| Crystal | Space group | System | experimental value | Theory | Remark | Result |
|---|---|---|---|---|---|---|
| Ge | Ia-3 | - | - | DFT (r2SCAN) | - | frequency of the lowest Γ-point optical mode (negative values denote imaginary frequencies) 90.45 cm⁻¹ |
| HfZrN2 | P-6m2 | - | - | PET-OMAD-S (machine-learned potential) | - | frequency of the lowest Γ-point optical mode (negative values denote imaginary frequencies) 151.5 cm⁻¹ |
| zincblende zinc monosulfide | F-43m | biaxially strained by +1.5% in the (001) plane | - | DFT (PBE) | - | frequency of the lowest Γ-point optical mode (negative values denote imaginary frequencies) 255.0 cm⁻¹ |
| CdZnAsBr | R3m | - | - | MACE-MPA-0 (machine-learned potential) | - | frequency of the lowest Γ-point optical mode (negative values denote imaginary frequencies) -66.65 cm⁻¹ |
| Pb3Sn2ZnS6 | P4mm | - | - | PET-MAD-S 1.6 (machine-learned potential) | - | frequency of the lowest Γ-point optical mode (negative values denote imaginary frequencies) -156.0 cm⁻¹ |
| SnS (stannous sulfide) | - | 2D form | - | DFT (PBEsol) | - | frequency of the lowest Γ-point optical mode (negative values denote imaginary frequencies) 42.09 cm⁻¹ |
| MgLaYO4 | I4mm | - | - | MACE-MPA-0 (machine-learned potential) | - | frequency of the lowest Γ-point optical mode (negative values denote imaginary frequencies) -98.89 cm⁻¹ |
| Si9C | Cm | - | - | GFN1-xTB (tight binding) | - | frequency of the lowest Γ-point optical mode (negative values denote imaginary frequencies) 115.6 cm⁻¹ |
| AlBN2 | P-6m2 | under an applied pressure of 1.5 GPa | - | PBE+D3(BJ) | - | frequency of the lowest Γ-point optical mode (negative values denote imaginary frequencies) -129.2 cm⁻¹ |
| NiCuAl2 | P4/mmm | - | - | SevenNet-0 (machine-learned potential) | doubtful: it relaxed to a cell whose proportions differ from the given one's by over 8% | frequency of the lowest Γ-point optical mode (negative values denote imaginary frequencies) 69.43 cm⁻¹ |
| ordered GaTe0.25Se0.25S0.5 | P3m1 | -1% strain applied along the [1-100] axis | - | PBE+D3(BJ) | - | frequency of the lowest Γ-point optical mode (negative values denote imaginary frequencies) 22.99 cm⁻¹ |
| MgLu2O4 | I4/mmm | - | - | DFT (PBE) | doubtful | frequency of the lowest Γ-point optical mode (negative values denote imaginary frequencies) -171.8 cm⁻¹ |
| InBSb2 | P3m1 | - | - | PET-MAD-S 1.6 (machine-learned potential) | - | frequency of the lowest Γ-point optical mode (negative values denote imaginary frequencies) 46.93 cm⁻¹ |
| PtNiCu6 | P4/mmm | - | - | DFT (PBEsol) | - | frequency of the lowest Γ-point optical mode (negative values denote imaginary frequencies) 108.0 cm⁻¹ |
| cubic perovskite potassium trifluoromagnesate | - | biaxially strained by +1.2% in the (001) plane | unstrained KMgF3 (Pm-3m): electronic permittivity 1.85 (single crystal, infrared reflectivity at room temperature), refractive index 1.392 (at 589 nm) | DFT (PBE) | - | frequency of the lowest Γ-point optical mode (negative values denote imaginary frequencies) 136.8 cm⁻¹; mean high-frequency relative permittivity 2.043; orientationally averaged refractive index in the long-wavelength limit 1.429; linear birefringence (e-ray index minus o-ray index) -0.002 |
| Co2ZrSi6 | P-3m1 | - | - | PET-OMat-S (machine-learned potential) | - | frequency of the lowest Γ-point optical mode (negative values denote imaginary frequencies) 112.9 cm⁻¹ |